Calculated properties

Calculations on xenotime YPO4 [I4_1/amd, #141] (strained +6.75% in shear between [100] and [001]) with r2SCAN meta-GGA yield a ⟨d_NN⟩ of 1.659 Å, a minimum distance from P to its nearest neighbors of 1.536 Å and a longest P bond length in the first coordination shell of 1.545 Å.

With DFT (PBE), we obtain for scandium aluminum oxide (ScAlO3) [R32, #155] (uniaxially strained by +1.2% along [0001]) a theoretical band gap of 4.41 eV.

With LAK, we obtain for TaWN [P3m1] a cell volume per atom of 13.0 A^3/atom.

With PBE+D3(BJ), we obtain for InGa3S4 [P3m1] an average electron effective mass of 0.18 m_e.

Calculations on VCoSi [Pnma] (+2.25% shear strain between [001] and [010]) with DFT (PBEsol) yield a density of states within about 0.4 eV of the Fermi energy of 0.745 states/eV per atom, an elastic strain energy of 2.417 meV atom⁻¹ and a stress in shear of 2.945 GPa.

Calculations on WGePbO6 [P2, #3] (under 1 GPa pressure) with DFT (PBE) yield a hole effective mass (harmonic mean over directions) of 2.667 m_e.

Calculations on rhombohedral RbGeI3 [R3m, #160] with PET-OMat-S (machine-learned potential) (remark: without LO-TO splitting) yield a highest optical phonon frequency at Γ of 149 cm⁻¹.

Calculations on a sheet of GeBi2Te4 (-0.5% equibiaxial in-plane strain) with DFT (PBEsol) (remark: doubtful) yield an electron affinity (EA) of 4.15 eV.

With rigid-ion Morse (force field), we obtain for Sn3SiO8 [Immm] a bulk elastic modulus of 226 GPa.

With DFT (PBE), we obtain for W3Ru3AlSi2 [P-62m] (at 8 GPa) a volume strain ε_V of -3.154 %.

With vdW-DF-cx, we obtain for GeSi6C7 [R3m] (at 3 GPa) a theoretical band gap of 0.00 eV.

Calculations on ordered In0.5Ga0.5AlO3 [R3, #146] ((0001) in-plane biaxial strain of -3.6%, no out-of-plane cell relaxation) with HSE06@PBE yield a theoretical minimum direct band gap of 5.311 eV.

When unstrained CrTe1.6 (alloy, C2/m) is measured, the saturation moment per atom is 0.9231 μB (saturation magnetization). With DFT (PBE), we obtain for chromium telluride (Cr5Te8) [C2/m, #12] (+2% biaxial strain parallel to (001)) a total magnetic moment per atom of 0.65 Bohr magnetons per atom.

With DFT (PBEsol), we obtain for yttrium scandium indium nitride (YScIn2N4) [Cm, #8] (+1% biaxial strain parallel to (100)) a theoretical minimum direct band gap of 1.123 eV.

Calculations on ordered Ba0.5Sr0.5ZrO3 [Amm2, #38] with rigid-ion Morse (force field) (remark: doubtful) yield a bulk elastic modulus of 181 GPa.

As measured, Te (P3121) at ambient pressure has a volume of 34.00 Å³/atom (diffraction). With PET-OMAD-S+D3(BJ) (machine-learned potential), we obtain for t-Te (under 8 GPa pressure) (remark: doubtful: this method may have relaxed the cell to another structure than the given one) a cell volume per atom of 25.5 A^3/atom.

With TPSS, we obtain for Mn6InGaC2 [P4/mmm] (+1.5% biaxial strain in the (001) plane) a density of states within about 0.2 eV of the Fermi energy of 0.934 states/eV per atom, a near-E_F spin polarization of -30.17 % and a maximum spin magnetic moment on a single atom of 2.641 μB.

Measurements on Cu (cubic, Fm-3m) find a density of 8.96 g/cm³ (298 K). Calculations on Cu [Fd-3m] with DFT (PBEsol) yield a calculated density of 8.759 g/cm³, a ⟨d_NN⟩ of 2.472 Å, a cell parameter a of 6.613 Å and an average distance from the Cu site to its first coordination shell of 2.586 Å.

Calculations on Zr5C2N3 [R-3m, #166] with DFT (PBE) yield a formation energy from the elements of -1.47 eV per atom.

Calculations on ordered W0.25Mo0.75Te2 [Imm2, #44] (+2.4% [010] uniaxial strain, lateral dimensions fixed) with DFT-LDA (remark: doubtful) yield a hole effective mass (harmonic mean over directions) of 0.716 m_e.

Calculations on Pd2Ni3 intermetallic [Immm, #71] (without spin polarization) with DFT (PBE) yield a calculated density of 10.19 g/cm³ and a ⟨d_NN⟩ of 2.503 Å.

Experiment gives unstrained BN (F-43m) a volume of 5.91 Å³/atom (diffraction). With MACE-MPA-0+D3(BJ) (machine-learned potential), we obtain for w-BN (uniaxially strained by +1.5% along [0001]) a cell volume per atom of 5.8 A^3/atom.

Calculations on lithium gallium hafnium oxide (LiGaHf2O6) [Pmm2, #25] (using the LiInHf2O6 cell parameters) with DFT (PBEsol) yield a ⟨d_NN⟩ of 1.999 Å and a ⟨d_NN⟩ (Ga site, 8-fold coordination) of 2.322 Å.

With PET-MAD-S 1.6 (machine-learned potential), we obtain for Cd3AsSb [Cmme, #67] a formation energy from the elements of 0.02 eV per atom.